DFT results

1. H3O4N in R3c: HSE06 calculated minimum direct band gap 5.85 eV
2. AlScCO in P-3m1: r2SCAN+rVV10 ΔH_f -1.78 eV per atom
3. scandium titanium nitride Sc9Ti4N14 in P-1: r2SCAN density 4.38 g/cm³, total density of states (TDOS) at E_F 0.099 per eV per atom
4. chalcopyrite BeCN2 in I-42d: r2SCAN calculated minimum direct band gap 4.36 eV
5. Li5AsO5 in C2/m: r2SCAN net magnetization 0.00 μB/atom
6. LiSi2As3 in Cmc21: r2SCAN+rVV10 ΔH_f -0.26 eV per atom
7. ZrTiNb3In intermetallic in P4mm: r2SCAN+rVV10 net magnetization 0.00 μB/atom
8. silver sulfide Ag4S5 in P3m1: a learned potential, on a structure that the potential relaxed and DFT didn't volume after relaxation with a machine-learning interatomic potential instead of DFT 19.72 Å3/atom, energy of formation ΔE_f from a machine-learned interatomic potential at the geometry optimized with that potential rather than DFT 0.383 eV per atom, MLP-predicted formation energy with respect to competing phases for a structure relaxed by the MLP only, without DFT 432 meV atom⁻¹
9. zinc manganese sulfide ZnMnS2 in I-42d: Meep, on r2SCAN with the gap of HSE06 193 nm extinction ratio as a wire-grid polarizer 47.4 dB, wire-grid polarizer transmittance at 193 nm 27 %
10. α-Li3N: r2SCAN ΔH_f -0.45 eV per atom; vs measured: formation enthalpy = -165 kJ/mol (298 K, Kubaschewski thermochemical tables)
11. RbZn13 in Fm-3c: r2SCAN net magnetization 0.00 μB/atom
12. cobalt chromium oxide Co4Cr2O9 in Pbcn: r2SCAN ΔH_f -1.63 eV per atom
13. W4Te2Se3S3 in R3m: r2SCAN+rVV10 density 8.68 g/cm³, formation energy ΔE_cp relative to the most competing phases 29 meV atom⁻¹, atomisation energy per atom 5.23 eV per atom
14. lithium copper tantalum telluride LiCu2TaTe4 in P-42m: HSE06 ΔH_f -0.53 eV per atom
15. Ba3Ta2O7 in I4/mmm: r2SCAN v_F (rms) 5.45 10⁵ m/s, a-axis plasma frequency 4.05 eV, b-axis plasma energy ħω_p 4.05 eV, c-axis plasma frequency 1.30 eV
16. lead hafnium oxide PbHfO4 in P21212: HSE06 volume 12.8 Å3/atom
17. CsNaY3O2F9 (210) in P1: r2SCAN+rVV10 (remark: perhaps lowered by a distortion) γ_surf 0.60 J/m^2
18. SiB2C4SOClF27 (100) in P1: r2SCAN+D4 γ_surf 0.06 J/m^2
19. Zn4SiO6 in P21: GLLB-SC calculated difference between the direct and fundamental band gaps (GLLB-SC) 0.04 eV
20. rubidium potassium copper phosphide Rb2KCu3P2 in R-3m: r2SCAN+rVV10 volume 24.5 Å3/atom
21. AlN in Fm-3m: r2SCAN max. principal κ_L (300 K, BTE, r2SCAN) 75.43 W m⁻¹ K⁻¹
22. thallium terbium fluoride TlTbF4 in P3m1, (0001) surface: r2SCAN γ_surf 0.21 J/m^2
23. indium bismuth arsenide In2BiAs2 in P-6m2: r2SCAN+rVV10 shear modulus of elasticity 14 GPa, elastic modulus 39 GPa
24. lanthanum silicide LaSi2 in P6/mmm, (21-31) surface: r2SCAN γ_surf 0.78 J/m^2